Simulation summary

1T-Sc2CCl2, temperature: 600, doping: 21 by a constant relaxation time in r²SCAN with spin-orbit coupling -> thermoelectric power for 10²¹ electrons/cm³ at 600 K assuming a constant relaxation time -101 uV/K, thermoelectric power for 10²¹ holes/cm³ at 600 K assuming a constant relaxation time 159 uV/K
Y2Ir2Zn (P4/mbm) by a learned potential, which relaxed it where DFT didn't -> MLIP-relaxed volume 19.97 Å³/atom, MLFF formation energy at the MLFF-optimized geometry -0.606 eV/atom, energy relative to competing phases after MLIP-only relaxation 187 meV atom⁻¹
FrTaB2O6 (Pmn21) by r2SCAN -> net spin moment 0.00 Bohr magnetons per atom
triclinic CaHgB4O8 (No. 2) by HSE06 -> theoretical direct gap Eg^dir 5.40 eV, theoretical fundamental gap including spin–orbit effects 5.27 eV, volumetric mass density 4.04 g cm⁻³, formation energy with respect to competing phases 42 meV atom⁻¹
trigonal Li6HfTi2N6 (No. 147) by r2SCAN -> hole effective mass in the heaviest direction 6.13 m₀, energy separation between the highest and second-highest valence bands at the VBM k-point 0.00 eV, minimum interband spacing to the next-higher band over near-edge electron states 0.28 eV, minimum splitting between the top two valence bands near the VBM 0.00 eV
orthorhombic Cs2NaGaAs2 (No. 72) by vdW-DF3-opt2 -> atomic volume 30.9 Å³/atom
rhombohedral NaGeH(OH) (No. 166) by r²SCAN+rVV10 -> net spin moment 0.00 Bohr magnetons per atom
LiAgSe (P4/nmm) by r²SCAN, with polar phonons by Feynman's polaron -> phonon-renormalised electron mass (Fröhlich polaron) 0.231 m₀, phonon-renormalized hole mass (Fröhlich polaron) 0.869 m₀
triclinic Na6Nb3SbO4(PO4)6 (No. 1) by BEEF-vdW -> theoretical direct gap Eg^dir 2.07 eV, theoretical fundamental gap including spin–orbit effects 2.07 eV
rhombohedral MgGaCl3 (No. 160) by r2SCAN -> atomic volume 24.8 Å³/atom
tetragonal Cd3ZnTe4 (No. 121), temperature: 300, bands: hse06, carriers: electrons, doping: 19 by phonons at Γ and the response to a field (r²SCAN+rVV10) -> ε_static as supplied to AMSET 10.5, effective polar optical phonon energy 21 meV
TlLuS2 (R-3m) by r2SCAN -> εs 24.3
trigonal Zr4PSCl4 (No. 164) by r²SCAN, from the Fermi surface -> average unscreened plasma frequency 4.48 eV
tetragonal sodium alanate (NaAlH4) (No. 82) by PBEsol -> atomic volume 13.7 Å³/atom; vs measured: NaAlH4 (I41/a): volume 11.92 Å³/atom (diffraction)
orthorhombic LiCaMg (No. 74), wavelength: 350, thickness: 10 by PBEsol -> minimum principal-axis plasma energy ħω_p,min 4.80 eV, intermediate principal plasma energy normalized to the largest 0.89, reflectance at 350 nm 50 %, plasmonic FOM (−Re ε/Im ε) at 350 nm 0.84, CIE 1976 lightness (L*) 92, CIELAB red–green component -1
cubic niobium monoxide (NbO) (No. 225) by r2SCAN -> theoretical electronic band gap 0.00 eV; vs measured: NbO (phase not stated): band gap 0 eV (a metal, no gap)
rhombohedral Rb3BN2 (No. 167), gap: HSE06, wavelength: 589, thickness: 500 by r²SCAN with independent particles and HSE06's gap -> electronic contribution to the relative permittivity at the independent-particle level 3.39
orthorhombic LiPbInSe3 (No. 63) by r²SCAN+rVV10 -> atomic volume 23.2 Å³/atom
orthorhombic Na4Mg5Se5Cl4 (No. 59) by a symmetry test for piezoelectricity -> abs(d33) 0.0 pC/N, largest squared coupling factor of the longitudinal thickness mode 0.0 %, piezoelectric charge coefficient d33 along the direction of its maximum 0.0 pC/N, maximum longitudinal piezoelectric constant e33 0.00 C m⁻², maximum effective transverse piezoelectric coefficient e31,f 0.00 C m⁻², piezoelectric voltage coefficient g33 along the direction of its maximum 0 mV m/N
AgBaO2 (P4/mmm) by r²SCAN+rVV10 -> ΔHf -1.68 eV/atom
hexagonal Ta2SiTe2 (No. 194) by a learned potential, on a structure that the potential relaxed and DFT didn't -> mean atomic volume of the structure optimised with a machine-learned potential and not with DFT 21.93 Å³/atom, energy of formation ΔEf from a machine-learned interatomic potential at the geometry optimized with that potential rather than DFT -0.283 eV/atom, energy relative to competing phases from a machine-learning potential, on a geometry optimized with the potential but not with DFT 258 meV atom⁻¹
orthorhombic potassium trichloride (KCl3) (No. 58) by r²SCAN+rVV10 -> pressure derivative of the average refractive index (dn/dP) 58.67 10⁻³ per GPa, stress-optical constant C_max 124.6 per TPa, maximum acousto-optic figure of merit M2 for longitudinal waves 144.77 10⁻¹⁵ s³/kg, highest value of the Brillouin figure n⁷p²/(ρv) 1703.4 10⁻⁹ m² s/kg
cubic Os2MnAl (No. 225) by r2SCAN -> largest atom-resolved magnetic moment 2.73 Bohr magnetons, volume magnetization μ0M 0.00 T, Fermi-level spin polarization magnitude 0.0 %, lowest energy among non-FM spin configurations, referenced to FM -42 meV per magnetic atom
LaAgTiO4 (P4/nmm) by r2SCAN -> energy separation between the highest and second-highest valence bands at the VBM k-point 0.00 eV, minimum interband spacing to the next-higher band over near-edge electron states 0.67 eV, minimum splitting between the top two valence bands near the VBM 0.00 eV